First-principles data

Calculations on Br3 K1 Sr1 (Cmcm) with MS-B86bl yield a hole effective mass (harmonic mean over directions) of 1.447 m_0.

Calculations on the (001) surface of Mo6 Ta1 Ti2 (C2/m) (8.2 Å film) with PBEsol yield a calculated band-gap energy of 0.00 eV.

Experimentally, undoped Cu2ZnSiS4 (orthorhombic, wurtzite-derived, Pmn21) has a band gap of 3.04 eV. With rMS-RPBEl, we obtain for a C atom occupying a Si lattice site in wurtz-stannite Cu$_{2}$ZnSiS$_{4}$ (1 in 4) a calculated max. energy gap near E$_{F}$ of 1.461 eV and a calculated electronic gap between occupied and empty levels of 1.461 eV.

Calculations on a neutral H interstitial in InGa4N5 (Imm2) (30-atom cell) with r2SCAN yield a maximum host-atom displacement Δr$_{max}$ of 0.179 Å.

With HSE06+D3(BJ), we obtain for Sc substituting for Mg in MgVI4 (R-3m) (1 in 4) (remark: doubtful: it includes the strain energy of another functional's geometry) a ΔE$_{sub}$ of 0.19 eV.

Calculations on Mo4 Pd3 Pt5 (C2) with EAM (force field) yield a mean atomic volume of 15.4 Å³/atom.

Calculations on a Lu atom occupying a Sn lattice site in L12 Pd$_{3}$Sn (Pm$\bar{3}$m) (25% Lu) with HSE06 yield a calculated electronic gap between occupied and empty levels of 0.000 eV.

As measured, bulk Sr1 Te1 (Fm-3m) has a smallest direct gap of 3.6 eV (optical spectroscopy). With sX-LDA, we obtain for the (10$\bar{1}$0) surface of Sr1 Te1 (P6$_{3}$/mmc) (11.9 Å film) a calculated smallest direct gap of 2.194 eV.

Calculations on As1 In1 O4 (I4$_{1}$/amd) with PBEsol yield a low-frequency dielectric constant of 11.0.

Calculations on the (100) surface of ScTiN (Pnma) (10.6 Å film) with MS-PBEl (remark: doubtful: it includes the strain energy of another functional's geometry) yield an E$_{surf}$ of 1.65 J/m2.

Calculations on Al4 Cr1 Hf1 (Pmma) with PBEsol+DMFT yield a largest long-lived d-shell local moment in the paramagnetic state of 1.240 Bohr magnetons and a largest equal-time local magnetic moment of any d shell of 2.301 Bohr magnetons.

Calculations on a neutral H vacancy in K2LiAlH6 (Fm-3m) (40-atom cell) with HSE06 yield a calculated max. energy gap near E$_{F}$ of 1.858 eV, a calculated electronic gap between occupied and empty levels of 1.063 eV, a net spin magnetisation per cell of 1 Bohr magnetons and a maximum spin magnetic moment on a single atom of 0.072 Bohr magnetons.

With DD-r²SCANH, we obtain for a neutral Sn-site vacancy in Hf1 O4 Sn1 (I$\bar{4}$m2) (30-atom cell) (remark: doubtful) a calculated max. energy gap near E$_{F}$ of 3.732 eV.

With HSE06, we obtain for the (010) surface of ZrTiTe3 (P21/m) (9.5 Å film) an electron work function of 4.55 eV.

Calculations on Cu1 Fe2 Pd6 (Fmmm) with EAM (force field) yield a mean atomic volume of 13.8 Å³/atom.

With PBEsol, we obtain for the (001) surface of IrCo8 (I4/mmm) (5.3 Å film) a density of states within about 0.2 eV of the Fermi energy of 1.586 states/eV per atom, a spin polarisation near the Fermi level of -70.18 % and a maximum spin magnetic moment on a single atom of 1.921 Bohr magnetons.